DFT results

hexagonal Cs$_{3}$N$_{3}$Os (P6$_{3}$/m) by HSE06 → calculated band-gap energy 3.21 eV
Tl3PaPu3Se8 (R-3m) by HSE06 → calculated band-gap energy 2.01 eV
hexagonal As$_{3}$Ba$_{2}$Mo$_{3}$ (P$\bar{6}$m2) by r2SCAN → calculated band-gap energy 0.00 eV
tetragonal O$_{5}$OsTl$_{4}$ (I4) by r²SCAN+rVV10 → calculated band-gap energy 0.51 eV
monoclinic H$_{8}$P$_{4}$Si (P2$_{1}$/c) by HSE06 → calculated band-gap energy 4.29 eV
MgZn3S4 (I-42m) by HSE06 → calculated band-gap energy 3.62 eV; vs experimental value: Zn0.75Mg0.25S (alloy, P63mc): band gap = 3.95 eV (film, 300 K, optical transmission)
orthorhombic La$_{2}$OTe$_{2}$ (Ibam) by HSE06 → calculated band-gap energy 0.82 eV
tetragonal GeIn$_{2}$N$_{4}$Zn (I$\bar{4}$2m) by HSE06 → calculated band-gap energy 1.54 eV
monoclinic C$_{9}$H$_{11}$AlN$_{2}$ (C2/m) by HSE06 → calculated band-gap energy 3.84 eV
orthorhombic Ge$_{2}$Ni$_{5}$Sr (Immm) by r2SCAN → calculated band-gap energy 0.00 eV
rhombohedral N$_{3}$Pr$_{3}$Se$_{2}$Si (R$\bar{3}$) by HSE06 (remark: 4f levels left out) → calculated band-gap energy 2.98 eV
monoclinic Au$_{2}$S$_{2}$Sb (C2/m) by HSE06 → calculated band-gap energy 1.24 eV
monoclinic C$_{2}$H$_{5}$N$_{3}$OS (P2$_{1}$/c) by HSE06 → calculated band-gap energy 4.87 eV
monoclinic FeMgMo$_{3}$O$_{14}$V (P2$_{1}$) by HSE06 → calculated band-gap energy 3.71 eV
orthorhombic Ca$_{2}$H$_{8}$Pa (Immm) by HSE06 → calculated band-gap energy 0.81 eV
monoclinic Cl$_{2}$O$_{2}$Pb$_{2}$Sr (C2/m) by HSE06 → calculated band-gap energy 3.38 eV